Simulation summary

vdW-DF2 gives MnNi [P4/mmm] a volume of 12.6 Å³/atom. In the lab, MnNi (P4/mmm) shows a volume of 11.89 Å³/atom (diffraction).
optB86b-vdW predicts that tetragonal O<sub>5</sub>S<sub>2</sub>Sm<sub>2</sub>Ti<sub>2</sub> [I4/mmm] has a volume of 15.3 Å³/atom. When O5S2Sm2Ti2 (I4/mmm) is measured, the volume is 15.22 Å³/atom (diffraction).
PET-OMATPES (a learned potential that was trained on r²SCAN), at its own relaxed structure and not DFT's predicts that β-MgMoO<sub>4</sub> has a volume of 13.3 Å³/atom. Experiment gives it a volume of 13.23 Å³/atom (293 K, diffraction).
DFT (r2SCAN) predicts that layered LiO<sub>2</sub>V has a volume of 8.8 Å³/atom.
PBE+D3 predicts that rhombohedral Br<sub>6</sub>Cs<sub>4</sub>Pb has a volume of 42.9 Å³/atom. Experimentally, it has a volume of 42.74 Å³/atom (293 K, diffraction).
DFT (r2SCAN) gives B2 RuTi a volume of 14.4 Å³/atom. As measured, RuTi (Pm-3m) has a volume of 14.42 Å³/atom (diffraction).
SCAN predicts that rutile F<sub>2</sub>Mn has a volume of 12.9 Å³/atom. In experiments on F2Mn (P42/mnm), the volume is 13.11 Å³/atom (diffraction).
rev-vdW-DF2 predicts that cubic ClH<sub>4</sub>N [P-43m] has a volume of 9.3 Å³/atom.
r²SCANh gives URu2Si2 [I4/mmm] a volume of 16.6 Å³/atom. In the lab, it shows a volume of 16.40 Å³/atom (diffraction).
r²SCAN+rVV10 predicts that fluorite CdF2 [Fm-3m] has a volume of 12.9 Å³/atom. When it is measured, the volume is 13.03 Å³/atom (diffraction).
revPBE gives B2 LuPd a volume of 20.9 Å³/atom. Experiment gives it a volume of 20.04 Å³/atom (diffraction).
vdW-DF3-opt2 predicts that BaSrTi2O6 [Fm-3m] has a volume of 12.3 Å³/atom.
hybrid DFT (HSE06) gives monoclinic GeS<sub>3</sub>Sn [P2<sub>1</sub>/c] a volume of 27.8 Å³/atom. Experimentally, GeS3Sn (P21/c) has a volume of 24.47 Å³/atom (diffraction).
r²SCAN+U, at 300 K with vibrations predicts that mullite-type BiMn<sub>2</sub>O<sub>5</sub> has a volume of 11.8 Å³/atom. Experiment gives it a volume of 11.59 Å³/atom (diffraction).
DFT-PBE gives euclase (AlBeHO<sub>5</sub>Si) a volume of 8.9 Å³/atom. When it is measured, the volume is 8.67 Å³/atom (diffraction).
HSEsol gives pyrite-type MnTe2 [Pa-3] a volume of 27.3 Å³/atom. In experiments on MnTe2 (Pa-3), the volume is 27.89 Å³/atom (diffraction).
r²SCAN+D4 predicts that tetragonal AuCsI<sub>3</sub> perovskite has a volume of 41.6 Å³/atom. Experiment gives it a volume of 41.49 Å³/atom (297 K, diffraction).
PBE+D3 predicts that NaFeO2 [Pna21] has a volume of 13.5 Å³/atom. In experiments on NaFeO2 (Pna21), the volume is 13.60 Å³/atom (diffraction).
DFT-PBE predicts that FeGe(OH)6 [P1] has a volume of 7.8 Å³/atom.
rev-vdW-DF2 predicts that Heusler GaMnRu<sub>2</sub> has a volume of 13.2 Å³/atom.
PET-MAD (a learned potential that was trained on r²SCAN), at its own relaxed structure and not DFT's predicts that zinc-blende HgSe [F-43m] has a volume of 29.8 Å³/atom. In experiments on HgSe (F-43m), the volume is 27.98 Å³/atom (diffraction).
rev-vdW-DF2 gives tetragonal Hf<sub>2</sub>Au intermetallic [I4/mmm] a volume of 20.1 Å³/atom. Measurements on it find a volume of 20.19 Å³/atom (diffraction).
hybrid DFT (HSE06) predicts that chalcopyrite AgInSe<sub>2</sub> has a volume of 28.2 Å³/atom. In experiments on it, the volume is 27.27 Å³/atom (diffraction).
hybrid DFT (HSE06) predicts that cubic Li<sub>2</sub>S has a volume of 15.3 Å³/atom. Experimentally, Li2S (Fm-3m) has a volume of 15.62 Å³/atom (diffraction).